First-principles data

Formula & Symmetry & System & lab value & Functional & V/N [A^3/atom] \\
\hline
Ba$_{2}$La$_{3}$Ti$_{3}$NbO$_{15}$ & P3c1 & - & - & r2SCAN meta-GGA & 13 \\
Sb$_{5}$Se$_{5}$S$_{2}$ & C2/m & - & - & r²SCAN+rVV10 & 27 \\
Ti$_{6}$ZnSb & P-6m2 & - & - & DFT (PBEsol) & 16 \\
Ti$_{10}$CuSn$_{6}$ & P-31m & - & - & r2SCAN meta-GGA & 19 \\
RbHgSb & P6$_{3}$/mmc & - & - & r²SCAN+rVV10 & 36 \\
NaNi$_{4}$Zn$_{8}$ & I4/mmm & - & - & r2SCAN meta-GGA & 14 \\
PtSc$_{7}$B$_{24}$O$_{48}$ & P1 & - & - & r2SCAN meta-GGA & 11 \\
Mn3InN & Pm-3m & - & - & DFT (PBEsol) & 11 \\
HgBe2Se3 & Fdd2 & - & - & r²SCAN+rVV10 & 20 \\
Y$_{5}$Ge$_{4}$ & Pnma & - & volume 24.04 Å³/atom (298 K, diffraction) & revTPSS & 24 \\
InRu$_{2}$O$_{6}$ & P-3m1 & - & - & r2SCAN meta-GGA & 12 \\
InAl$_{2}$P$_{3}$ & Cc & - & - & HSE06 hybrid DFT & 22 \\
GaTeCl & Pnnm & - & volume 28.80 Å³/atom (diffraction) & r²SCAN+rVV10 & 29 \\
MnCoGe & Pnma & - & - & r2SCAN meta-GGA & 13 \\
Fe$_{3}$B$_{4}$ & Immm & - & - & r2SCAN meta-GGA & 8 \\
TlNiS & P4/nmm & - & - & r²SCAN+rVV10 & 19 \\
BaSi & Cmcm & no spin & BaSi (Cmcm): volume 30.97 Å³/atom (diffraction) & r2SCAN meta-GGA & 32 \\
YBO3 & Pnma & - & YBO3 (Cmcm): volume 10.89 Å³/atom (diffraction) & r²SCAN+rVV10 & 12 \\
Sr$_{7}$CuW$_{16}$O$_{48}$ & P1 & - & - & r²SCAN+U & 14 \\
Ca$_{26}$HgO$_{27}$ & Fm-3m & - & - & r²SCAN0 & 14 \\
spinel Sn$_{3}$N$_{4}$ & - & - & - & r²SCAN+rVV10 & 13 \\
Sr2Ni5Zn12 & R-3m & - & - & r2SCAN meta-GGA & 15 \\
rhombohedral LaAlO$_{3}$ & R-3c & - & volume 10.85 Å³/atom (diffraction) & HSE06 hybrid DFT & 11 \\
Pb$_{2}$UO$_{5}$ & P2$_{1}$/c & - & - & r²SCAN+rVV10 & 16 \\
Zr$_{5}$Pt$_{3}$ & P6$_{3}$/mcm & - & - & r2SCAN meta-GGA & 20 \\
BaCa2Au4 & Immm & - & - & r2SCAN meta-GGA & 27 \\
Cr$_{3}$Al$_{2}$B$_{2}$ & Cmmm & no spin & - & r2SCAN meta-GGA & 10 \\
Ca$_{3}$Fe$_{2}$Zr$_{2}$SiO$_{12}$ & I4$_{1}$/acd & - & - & r²SCAN+U & 13 \\
Na$_{8}$Tl$_{7}$Ni$_{8}$InF$_{48}$ & P312 & - & - & HSE06 hybrid DFT & 14 \\
MgCu2-type YbNi$_{2}$ & - & - & volume 14.91 Å³/atom (diffraction) & r2SCAN meta-GGA & 15 \\
Sr$_{4}$Hg$_{3}$Sb & I4/mmm & - & - & r2SCAN meta-GGA & 32 \\
hexagonal La$_{2}$O$_{3}$ & - & - & La2O3 (Ia-3): volume 18.62 Å³/atom (diffraction) & r²SCANh & 16 \\